Compound  Space group  Case  experiment  Method  Remark  Result
ordered In0.5Ga0.5N  P3m1, trigonal  -  -  GGA-PBEsol  without LO-TO splitting  highest Γ-point phonon frequency 646 1/cm
zinc blende cadmium selenide  F-43m, cubic  -  band gap = 1.7 eV (sphalerite, 300 K, direct)  HSE06  -  calculated minimum direct energy gap 1.567 eV
In  I4/mmm  -  volume = 25.49 Å³/atom (diffraction)  PW91  -  cell volume per atom 27.5 Å3/atom
body-centered cubic rubidium  -  biaxially strained by +0.8% in the (001) plane  -  r²SCAN  -  (ρλ)_ab 26.49 10⁻¹⁶ Ω m²; bulk resistivity × MFP, c direction 26.63 10⁻¹⁶ Ω m²
BeSeTeZn  R3m, rhombohedral  biaxially strained by -1% in the (0001) plane  -  PET-MAD-S 1.6 (machine-learned potential)  -  E_strained − E_unstrained 1.810 meV per atom; average in-plane stress (σ_xx + σ_yy)/2 (tensile > 0) -1.329 GPa
TaVC2  P-6m2  -  -  GGA-PBEsol  -  formation energy -0.16 eV per atom
ordered Mg0.5Zn0.5O  P-4m2, tetragonal  biaxially strained by -0.8% in the (100) plane  -  r²SCAN  -  electron band mass 0.30 mₑ
B3InN4  P-43m, cubic  biaxially strained by +0.75% in the (001) plane  -  GGA-PBE  -  electron band mass 0.92 mₑ